Simulation summary

At the r²SCAN level, orthorhombic Al1 Ta1 Zr1 in Imma, No. 74 shows an atomic volume of 19.2 Å3/atom.
According to r2SCAN+rVV10, rhombohedral C12H18F12FeN6Sb2 in R-3, No. 148 has an atomic volume of 11.4 Å3/atom.
At the r²SCAN level, hexagonal Al3 Pd1 Ta2 in P63/mmc, No. 194 shows an atomic volume of 15.4 Å3/atom.
According to r²SCAN, tetragonal K1 Li2 S4 Sb1 in I-42m, No. 121 has an atomic volume of 24.0 Å3/atom.
According to r²SCAN, orthorhombic Ga5 La2 Pd3 in Ibam, No. 72 has an atomic volume of 19.5 Å3/atom.
According to r2SCAN+rVV10, orthorhombic cesium tetrabromocuprate(II) (Cs2CuBr4) in Pnma, No. 62 has an atomic volume of 36.1 Å3/atom. Experiment gives it a volume of 37.52 Å³/atom (diffraction).
At the r2SCAN+rVV10 level, monoclinic Ce1 Li2 Te4 Th1 in P2/m, No. 10 shows an atomic volume of 29.9 Å3/atom.
According to r²SCAN, rhombohedral Cr2 N1 Ru2 in R-3m, No. 166 has an atomic volume of 11.2 Å3/atom.